Computed values

formula  symmetry  case  theory  remark  result  experimental value
Ba2TiTaO6  #123  uniaxially strained by +2.4% along [001]  r²SCAN  -  mean lateral strain ε_lat -0.513 %  -
Ba5SnO6  -  atomically thin sheet, in the Pb5SnO6 lattice  GGA-PBE  doubtful  IP 1.38 eV  -
Co3N  #182  -  AM05  -  density of states N(E) averaged over approximately E_F ± 0.2 eV 1.250 states/eV per atom; spin polarization P close to the Fermi level -52.84 %; largest on-site spin moment 0.976 μ_B  -
zinc blende GaAs  -  -  MACE-MPA-0+D3(BJ) (machine-learned potential)  -  cell volume per atom 22.8 Å³ per atom  volume = 22.59 Å³/atom (diffraction)
Ga2Al2SiO8  #8  ε_biax = +1.5% in the (001) plane  LDA  -  electron effective mass m* 0.36 m_0  -
ZrTiN2  R-3m  -1.2% uniaxial strain along [11-20]  GGA-PBE  -  computed VBM–CBM gap 0.00 eV  -
Mg2SnSiO6  #146  uniaxial strain ∥ [0001]: +3%, transverse dimensions constant  GGA-PBEsol  doubtful  hole effective mass m_h* harmonically averaged over directions 2.173 m_0  -
monoclinic Ga2S3  Cc  -  GGA-PBE  -  average distance from the S site to its first coordination shell 2.334 Å  -
Na4Br3Cl  #221  at 1 gigapascals  GGA-PBEsol  -  static ε_r 6.3  -
KLaHf2O6  #25  -  HSE06@PBE  -  computed E_g^dir 5.775 eV  -
Co2Ni3Si10  #71  -  SevenNet-l3i5 (machine-learned potential)  -  cell volume per atom 13.0 Å³ per atom  -
B2 RuAl  #221  uniaxial strain ∥ [001]: +2.4%, transverse dimensions constant  SevenNet-l3i5 (machine-learned potential)  -  strain energy per atom 7.413 meV per atom; axial stress under uniaxial loading (tensile positive) 7.031 GPa  -